Simulation summary

MACE-MPA-0 (machine-learned potential) gives SrTiPb₂O₆ [P4mm] (remark: doubtful: it relaxed to a cell whose proportions differ from the given one's by over 8%) an average volume per atom of 15.2 Å³/atom.
r2SCAN meta-GGA gives In₂VAsO₈ [I-4] an average volume per atom of 11.0 Å³/atom.
r²SCAN+D3(BJ) gives PF3 [Ama2] (at 4 GPa) an average volume per atom of 13.2 Å³/atom.
r2SCAN meta-GGA gives BeTl₂GeTe₄ [I-42m] (I-42m chemical order, 100% hetero-pairs) an average volume per atom of 30.5 Å³/atom.
r²SCAN+rVV10 gives rhombohedral graphite (C) [R-3m] (+1.2% uniaxial strain along [1-100]) an average volume per atom of 8.8 Å³/atom. When unstrained C (R-3m) is measured, the volume is 8.74 Å³/atom (diffraction).
HSE06+D3 predicts that C₁₂H₈N₂O₄ [P-1] (under an applied pressure of 4 GPa) has an average volume per atom of 8.1 Å³/atom. Experiment gives C12H8N2O4 (P-1) at ambient pressure a volume of 9.78 Å³/atom (298 K, diffraction).
PET-MAD-S 1.6 (machine-learned potential) gives dhcp aluminium an average volume per atom of 16.0 Å³/atom. In experiments on Al (Fm-3m), the volume is 16.60 Å³/atom (diffraction).
GFN1-xTB (tight binding) gives ReWZr₂S₈ [P3m1] (remark: doubtful: it relaxed to a cell whose proportions differ from the given one's by over 8%) an average volume per atom of 19.1 Å³/atom.
r2SCAN meta-GGA gives ordered MgP₀.₅As₁.₅ [Cmc2₁] an average volume per atom of 24.3 Å³/atom.
MACE-MPA-0 (machine-learned potential) gives hematite (diiron trioxide) (under an applied pressure of 5 GPa) an average volume per atom of 10.6 Å³/atom. In experiments on Fe2O3 (R-3c) at ambient pressure, the volume is 10.09 Å³/atom (diffraction).
N12 gives Si5C3 [P-4m2] (at 6 GPa) an average volume per atom of 10.8 Å³/atom.
DFT (PBEsol) predicts that CaLa₂RhO₆ [R-3] has an average volume per atom of 13.4 Å³/atom.
DFT (PBEsol) predicts that Zr₂B₃ [Cmcm] (+1% axial strain in the [001] direction) has an average volume per atom of 11.4 Å³/atom.
r2SCAN meta-GGA predicts that ordered SrZnIn₀.₅Ga₂.₅ [C2] has an average volume per atom of 21.4 Å³/atom.
PET-OMat-S (machine-learned potential) predicts that BaLaNiSbO₆ [Cm] (under an applied pressure of 2 GPa) has an average volume per atom of 13.3 Å³/atom.
DFT (PBEsol) gives Rb₂SrSn₂Se₄ [C2/m] an average volume per atom of 32.2 Å³/atom.
PET-OMat-S (machine-learned potential) gives TiZrCoSi₂ [C2/m] an average volume per atom of 14.9 Å³/atom.
DFT (PBEsol) gives WCo₂Pt [I-4m2] (spin polarisation off) an average volume per atom of 12.5 Å³/atom.
PET-OMat-S (machine-learned potential) predicts that Ta₉Ir [C2/m] has an average volume per atom of 17.8 Å³/atom.
PET-OMat-S (machine-learned potential) gives RhCuAl₆ [P-6m2] an average volume per atom of 15.6 Å³/atom.
PBEsol+D3 predicts that CdSe [R-3m] has an average volume per atom of 25.1 Å³/atom. Experiment gives CdSe (P63mc) a volume of 28.05 Å³/atom (diffraction).
EAM (force field) gives Fe5PdNi6 [Cmmm] (-1.5% uniaxial strain along [100]) an average volume per atom of 11.6 Å³/atom.
HSE06 hybrid DFT predicts that tungstia [P-42₁m] (-0.8% axial strain in the [001] direction) has an average volume per atom of 13.9 Å³/atom. Measurements on unstrained WO3 (P21/c) find a volume of 13.22 Å³/atom (diffraction).
DFT (PBEsol) gives Hf2Ti2MoIr3 [I-4m2] (-0.5% biaxial strain in the (001) plane) an average volume per atom of 15.8 Å³/atom.
PET-OMat-S (machine-learned potential) gives SmNiRuGe₂ [I-4m2] (under an applied pressure of 1.5 GPa) an average volume per atom of 17.2 Å³/atom.
HSE06 hybrid DFT predicts that Au₄InSn₂Sb [Pmm2] has an average volume per atom of 21.9 Å³/atom.
DFT (PBEsol) gives WNiP [P-62m] (-1.2% axial strain in the [0001] direction) an average volume per atom of 12.0 Å³/atom.
PET-OMat-S (machine-learned potential) predicts that Na₂CdSnCl₆ [R3] has an average volume per atom of 27.3 Å³/atom.
DFT (PBEsol) predicts that lithium niobate-type zinc metagermanate (under an applied pressure of 1.5 GPa) has an average volume per atom of 9.5 Å³/atom.
r²SCAN+SOC gives Au₄Ag₄Ge [I4/mmm] an average volume per atom of 17.3 Å³/atom.
SCAN+rVV10 predicts that Al₂ZrO₅ [Cmcm] has an average volume per atom of 11.0 Å³/atom.
MS2 predicts that rocksalt mercury(II) selenide (rock-salt (B1) input geometry) has an average volume per atom of 23.1 Å³/atom. In experiments on HgSe (F-43m), the volume is 28.07 Å³/atom (diffraction).